Computed values

Mo2O2Br3Cl5 (space group P1) by DFT (LDA) (remark: doubtful: it includes the strain energy of another functional's geometry) => ΔHf -1.38 eV/atom
intermetallic CaLaPd4Ga2, film, in (11-20) orientation,, about 9 Å thick, with Sr for the outermost Ca by DFT (r2SCAN) => DOS within ~0.2 eV of EF 0.562 states/eV per atom
intermetallic AuCuIn2Sn4 (space group P3m1), neutral In_Au center, 32-atom cell by DFT (LDA) (remark: doubtful: the cell, or its vacuum, may be too small for this result) => DOS within ~0.4 eV of EF 0.430 states/eV per atom
SbBO3, sheet by DFT (LDA) => ionisation energy 6.26 eV
intermetallic Mg3Pd4Al (space group I4/mmm), neutral Al_Pd center, 32-atom cell, from the pure elements by r2SCAN+rVV10 => E_form 1.41 eV
intermetallic FeCo5 (110) (space group P4/mmm), 6.9 Å film by vdW-DF-C09 => net spin moment 1.82 μ_B/atom
Ba3Sr2Sb3 (space group P63/mcm) by DFT (PBEsol) => DOS within ~0.4 eV of EF 0.478 states/eV per atom
intermetallic NbIr5Ga4 (110) (space group P4/mmm), 4.2 Å film by hybrid DFT (HSE06) => calculated band gap 0.00 eV
potassium lead hafnium selenide K2PbHfSe4 (space group P2/m), neutral V_Pb center, 32-atom cell by DFT (r2SCAN) => average outward displacement of the defect's nearest neighbors 0.011 Å, largest host-atom relaxation distance 0.157 Å
InGa6P5As2 (space group R3m) by DFT (LDA) => calculated width of the largest electronic gap close to EF 0.278 eV, calculated energy gap between occupied and unoccupied states 0.278 eV
Mg3DyY2ZnSi2 (space group Amm2) by DFT (PBEsol) => ΔHf -0.55 eV/atom
AgBS2 (001) (space group C2/c), 9.2 Å film by DFT (PBEsol) => calculated band gap 1.69 eV
NbAsTe (space group C2/m) by DFT (r2SCAN) => length of lattice vector a 6.494 Å, cell parameter along the b axis 13.02 Å, c lattice constant 3.674 Å, theoretical density 7.659 g/cm3, average nearest-neighbor distance ⟨dNN⟩ 2.763 Å, average distance between Nb and its 9 nearest neighbours 2.840 Å
ordered Mg0.5Hg0.5S (010) (space group Cm), 8.2 Å film by SCAN+rVV10 => electron affinity (EA) 4.24 eV
barium manganese cobalt phosphide BaMnCoP2 (space group I-4m2) by r2SCAN+rVV10 => cell volume per atom 17.7 A^3/atom
Ga4Al4N7As (space group Cm), Zn_Al center (site 1 of 4), 1 in 8 by DFT (r2SCAN) => length of lattice vector a 22.14 Å, cell parameter along the b axis 3.187 Å, c lattice constant 5.707 Å, avg. dopant–NN distance (4 neighbors) 2.020 Å, ΔV_atom/V_atom 0.210 %
platinum telluride PtTe (space group P42/mmc), (101) slab, 3.4 Å film by optB88-vdW => calculated band gap 0.00 eV [expt.: bulk PtTe (orthorhombic): band gap 0 eV (a metal, no gap)]
nickel germanide Ni2Ge (space group P63/mmc) by DFT (PBEsol) => DOS within ~0.4 eV of EF 0.574 states/eV per atom
Cr3N (space group P6322) by DFT (LDA) => DOS within ~0.2 eV of EF 0.968 states/eV per atom
ordered ScSe0.25S0.75 (space group Cmmm), Br_S center (site 1 of 2), 1 in 12 by DFT (PBEsol) => substitution energy 2.67 eV
intermetallic Co3Ni (space group P63/mmc), neutral V_Ni center, 24-atom cell by DFT (r2SCAN) => average outward displacement of the defect's nearest neighbors -0.029 Å, largest host-atom relaxation distance 0.039 Å
yttrium manganese aluminum germanide Y3MnAl3Ge2 (space group P-62m), neutral V_Y center, 27-atom cell by DFT (PBEsol) (remark: not the ground state; doubtful) => net spin magnetic moment per cell 6.527 μ_B
Cs2CaSe2 (space group C2/c), neutral Ca vacancy, 30-atom cell by HSE12s => calculated width of the largest electronic gap close to EF 3.084 eV, calculated energy gap between occupied and unoccupied states 0.018 eV, largest on-site spin moment 0.377 μ_B
Ge3Si2C (space group I-4m2) by OFR2 => calculated band gap 0.00 eV
yttrium zinc rhodium germanide YZnRhGe2 (space group I-4m2) by SevenNet-0 (machine-learned potential) => ΔHf -0.64 eV/atom
titanium nickel phosphide TiNi4P2 (space group P42/mnm), (001) slab, 8.8 Å film by HISS => DOS within ~0.2 eV of EF 0.462 states/eV per atom
intermetallic Y2ZnAl (space group P4/mmm) by SevenNet-l3i5 (machine-learned potential) => cell volume per atom 23.3 A^3/atom
PdPS (space group P213) by DFT (r2SCAN) => DOS within ~0.4 eV of EF 0.422 states/eV per atom
FeAl (space group Imma), (001) surface, 4.1 Å film by hybrid DFT (HSE06) => calculated band gap 0.00 eV [expt.: bulk FeAl (Pm-3m): band gap 0 eV (metallic, no gap)]
niobium silicide Nb5Si3 (space group Fmmm), Au_Nb center (11-fold site), 1 in 20 by DFT (r2SCAN) => DOS within ~0.4 eV of EF 0.392 states/eV per atom
calcium nickel silver germanide CaNiAgGe (space group P4/nmm) by DFT (r2SCAN) => DOS within ~0.2 eV of EF 0.616 states/eV per atom
WV2O6 (space group P42/mnm) by PBEsol+DMFT => long-time d-shell moment in the paramagnet (maximum over sites) 1.910 μ_B, maximum instantaneous local moment of a d shell 2.154 μ_B